Compound & Space group & Functional & Volume per atom [A^3/atom] & lab value \\
\hline
triclinic Na$_{2}$CuAuBr$_{6}$ & #1 & r²SCAN+rVV10 & 27.3 & - \\
CaCO3·6H2O & C2/c & r²SCAN+rVV10 & 7.8 & volume = 8.24 Å³/atom (253 K, diffraction) \\
orthorhombic Y$_{11}$Pt$_{4}$Zn$_{9}$ & #65 & DFT (r2SCAN) & 22.0 & - \\
monoclinic Cs$_{3}$LaCl$_{6}$ & #15 & r²SCAN+rVV10 & 36.0 & - \\
tetragonal La$_{2}$Zn$_{4}$Al$_{3}$Si & #115 & DFT (r2SCAN) & 19.6 & - \\
La3AgN & Cmcm & r²SCAN+rVV10 & 25.8 & - \\
orthorhombic C$_{3}$H$_{10}$ClNO$_{3}$ & #19 & r²SCAN+rVV10 & 9.7 & volume = 10.04 Å³/atom (150 K, diffraction) \\
tetragonal Ba$_{4}$PdGa$_{4}$ & #137 & DFT (r2SCAN) & 32.3 & - \\